Computed values

* MgZn3S2Te2 [C2], -0.8% uniaxial strain along [100]: HSE06 volume 25 Å³ per atom
* SrSnTe$_{2}$ [R$\bar{3}$m, no. 166]: LDA volume 33 Å³ per atom
* Mg$_{2}$CuInS$_{4}$ [I$\bar{4}$2m, no. 121]: r²SCAN+D3(BJ)-ATM volume 22 Å³ per atom
* Mg$_{4}$GeSe$_{4}$S [Cm, no. 8]: HSE06 volume 20 Å³ per atom
* IrB (iridium monoboride) [P6$_{3}$/mmc, no. 194]: HSEsol volume 10 Å³ per atom
* Ga$_{3}$Al$_{2}$P$_{2}$N$_{3}$ [R3m, no. 160]: PET-MAD-S 1.6 (machine-learned potential) volume 14 Å³ per atom
* SnSi$_{6}$C [P3m1, no. 156], at 10 GPa: r2SCAN volume 18 Å³ per atom
* PbHgSe$_{2}$ [P3m1, no. 156]: r2SCAN volume 34 Å³ per atom
* AgMg$_{2}$GaS$_{4}$ [I$\bar{4}$2m, no. 121]: PET-OMat-S (machine-learned potential) volume 23 Å³ per atom
* SnGe$_{3}$Si$_{6}$ [Imm2, no. 44], under biaxial strain of +3% in the (100) plane: r²SCAN+rVV10 volume 23 Å³ per atom
* GaAl3N2Sb2 [Cmm2]: LDA volume 18 Å³ per atom
* BaLi$_{2}$AgZn [I4mm, no. 107]: LDA volume 22 Å³ per atom
* Ni2B [P63/mmc]: PET-OMat-S (machine-learned potential) volume 9 Å³ per atom; vs lab value: Ni2B (I4/mcm): volume = 8.82 Å³/atom (diffraction)
* LiAg2NbSe3S [Cm]: PET-OMat-S (machine-learned potential) volume 30 Å³ per atom
* ScSH [P$\bar{6}$m2, no. 187]: LDA volume 12 Å³ per atom
* PtTe [P6$_{3}$/mmc, no. 194]: HISS volume 21 Å³ per atom; vs lab value: volume = 19.93 Å³/atom (diffraction)
* BaAsO$_{3}$ [Fm$\bar{3}$m, no. 225]: LDA volume 13 Å³ per atom
* ZrVSb [I4/mmm]: MS1 volume 19 Å³ per atom
* PbSn3Se3S [Amm2]: PBEsol volume 26 Å³ per atom
* YSeO$_{3}$F [P2$_{1}$/m, no. 11], +0.75% uniaxial strain parallel to [100]: r2SCAN volume 17 Å³ per atom
* MgCdZnTe3 [P63mc]: LDA volume 31 Å³ per atom
* In$_{2}$Ga$_{4}$NP$_{4}$As [P1, no. 1]: LC-ωPBE volume 20 Å³ per atom
* SrPtWO$_{6}$ [P312, no. 149]: r2SCAN volume 14 Å³ per atom
* CuAg3 [Pm-3m]: r²SCAN+SOC volume 16 Å³ per atom
* Zn$_{2}$Cd$_{2}$SSe$_{2}$Te [P1, no. 1]: PET-OMat-S (machine-learned potential) volume 27 Å³ per atom
* Ag2CdI4 [P-42m]: LDA volume 34 Å³ per atom
* HgZn$_{5}$Te$_{6}$ [P3m1, no. 156]: PBEsol volume 29 Å³ per atom
* chalcopyrite zinc silicon phosphide: HSE06 volume 19 Å³ per atom
* Ag$_{3}$Ga [Pm$\bar{3}$m, no. 221], under biaxial strain of -0.8% in the (111) plane: r2SCAN volume 17 Å³ per atom
* ZrTa$_{2}$B [C2/m, no. 12]: HSE12s volume 17 Å³ per atom
* SrClBr [R$\bar{3}$m, no. 166], under biaxial strain of -1% in the (11$\bar{2}$0) plane: PET-MAD-S 1.6 (machine-learned potential) volume 31 Å³ per atom
* Sn$_{3}$Se$_{4}$Te$_{2}$ [C2/m, no. 12]: rVV10 volume 30 Å³ per atom